First-principles data

[PBEsol] Ca3Ti2O7 (Cmc21), +1.5% biaxial strain in the (001) plane: volume = 12.0 Å³ per atom
[PBEsol] Rh4CuAl3 (R-3m, No. 166), +1% uniaxial strain along [1-100]: volume = 13.0 Å³ per atom
[SevenNet-l3i5+D3(BJ) (machine-learned potential)] SrCd2Br6 (C2/m, No. 12): volume = 33.2 Å³ per atom
[PET-OMAD-S (machine-learned potential)] In2GaS (Cmcm, No. 63): volume = 22.1 Å³ per atom
[PBEsol] Cu6InSn (P-6m2): volume = 13.7 Å³ per atom
[PBEsol] PrTiGe (P4/nmm, No. 129), +2.4% biaxial strain in the (100) plane: volume = 21.4 Å³ per atom [measured: unstrained PrTiGe (P4/nmm): volume = 22.24 Å³/atom (diffraction)]
[PBEsol] Ru2Pt (P-3m1, No. 164), at 20 GPa: volume = 13.6 Å³ per atom
[rigid-ion Morse (force field)] Sr2Zr3O8 (C2/m, No. 12): volume = 15.9 Å³ per atom
[PBEsol] HgCd3Se2Te2 (R3m, No. 160), -2% biaxial strain in the (10-10) plane: volume = 30.8 Å³ per atom
[r2SCAN] LaErLi2Si2 (P-3m1): volume = 21.2 Å³ per atom
[HSE06] BeCd3S4 (I-42m, No. 121), +1% uniaxial strain along [110]: volume = 22.2 Å³ per atom
[PBEsol] Ru5Mn3 (I4/mmm, No. 139) (remark: not the ground state): volume = 12.5 Å³ per atom